First-principles data

crystal & space group & system & functional & remark & result & measured \\
\hline
Cu2In2S3Te & C2 & at 4 GPa & DFT-HSE06 & - & theoretical E_g^dir 1.314 eV & - \\
Mg1 O3 Sn1 & R32 & - & DFT-PBEsol & - & theoretical E_g^dir 2.353 eV & - \\
Fe2 Ge1 Zr1 & Fm-3m & - & DFT-HSE06 & - & theoretical E_g^dir 1.867 eV; hole effective mass (harmonic mean over directions) 0.354 m0 & - \\
Cu2 In2 S1 Te3 & C2 & uniaxial ε_[001] = +2.4%, ε_⊥ = 0 & DFT-PBEsol & doubtful: the gap is so narrow that the bands may be crossed or inverted & theoretical E_g^dir 0.077 eV & - \\
Cl1 H1 Li2 & R-3m & - & HSE06@PBE & - & theoretical E_g^dir 5.117 eV & - \\
Hg1 Pb1 Se2 Te2 Zn2 & P1 & - & DFT-HSE06 & - & theoretical E_g^dir 1.918 eV; hole effective mass (harmonic mean over directions) 0.637 m0 & - \\
Bi1 Ga2 O6 Sc1 & P-3 & - & DD-RSH-CAM & - & theoretical E_g^dir 4.533 eV & - \\
C3H12TlN & R3m & under an applied pressure of 3 GPa & evGW@r²SCAN & - & theoretical E_g^dir 7.706 eV & - \\
C6H7N3O3 & P2_1/c & - & DFT (LDA) & - & theoretical E_g^dir 3.021 eV & - \\
MgHg3S4 & R3m & +1% uniaxial strain along [1-100] & TM & - & theoretical E_g^dir 0.164 eV & - \\
La1 Na1 O2 & I4_1/amd & - & QSGW & - & theoretical E_g^dir 6.114 eV & - \\
AgCuAl2S4 & I-42m & - & vdW-DF3-opt2 & - & theoretical E_g^dir 1.297 eV & - \\
Cd3 Se2 Te3 Zn2 & Imm2 & - & DFT-r2SCAN & - & theoretical E_g^dir 1.073 eV & - \\
F6 K2 Zr1 & P-62m & in the unit cell of K2UF6 & DFT-HSE06 & - & theoretical E_g^dir 8.731 eV & - \\
Bi1 C3 Lu1 N6 & R3 & (0001)-plane biaxial strain: +2%, cell clamped out of plane & r²SCANh & - & theoretical E_g^dir 3.992 eV & - \\
B3 Ga4 N7 & R3 & - & optB88-vdW & - & theoretical E_g^dir 3.808 eV & - \\
Ag1 Br2 Cs1 & P4/nmm & - & mTASK & - & theoretical E_g^dir 4.212 eV & - \\
As1 Li2 P1 Sr1 & I4mm & - & DFT-r2SCAN & doubtful: the gap is so narrow that the bands may be crossed or inverted & theoretical E_g^dir 0.965 eV & - \\
C17H22B10 & P-1 & under an applied pressure of 4 GPa & r²SCAN+D4 & doubtful: the cell isn't fully relaxed & theoretical E_g^dir 2.030 eV & - \\
MgGeO3 & P4mm & - & HSE06@PBE & - & theoretical E_g^dir 4.339 eV & MgGeO3 (Pbca): optical gap = 5.68 eV (polycrystal, 295 K, diffuse reflectance) \\
Bi2 O10 S3 & C2/c & - & PBEsol+D3(BJ) & - & theoretical E_g^dir 3.398 eV & - \\
ScYO3 & R-3 & - & DFT-HSE06 & - & theoretical E_g^dir 6.168 eV & - \\
Sc3AsS3 & Cm & - & GW (G₀W₀@r²SCAN) & - & theoretical E_g^dir 3.421 eV; median of the energy distribution of optical transitions 6.220 eV & - \\
Pt3 Si3 Ti2 Zr1 & P3m1 & - & DFT-HSE06 & - & theoretical E_g^dir 2.245 eV; hole effective mass (harmonic mean over directions) 0.594 m0 & - \\
C4 Cs1 Cu2 K1 & P4/mmm & (001)-plane biaxial strain: +1% & DFT-r2SCAN & - & theoretical E_g^dir 1.974 eV & - \\
Cd4 Hf3 O12 Sn1 & P-1 & - & TPSS & - & theoretical E_g^dir 2.240 eV & - \\
Ga2PSb & P3m1 & - & HISS & - & theoretical E_g^dir 0.331 eV & - \\
Cd1 Pb4 S2 Se3 & R-3m & - & MS-PBEl & - & theoretical E_g^dir 0.643 eV & - \\
As1 Au2 In1 Se4 & I-4 & in the unit cell of Au2GaAsSe4 & HSE12s & - & theoretical E_g^dir 1.146 eV & - \\
Ca2 Cs1 Rb1 Sb2 & P4mm & - & DFT-HSE06 & - & theoretical E_g^dir 2.280 eV & - \\
pyrite-type GeN2 & - & ε_[111] = -3%, uniaxial & r²SCANh & - & theoretical E_g^dir 4.589 eV; median of the energy distribution of optical transitions 10.13 eV & - \\
Cd2 Hg1 Mg3 Se6 & P3m1 & under an applied pressure of 4 GPa & DFT-HSE06 & - & theoretical E_g^dir 1.811 eV; hole effective mass (harmonic mean over directions) 0.402 m0 & - \\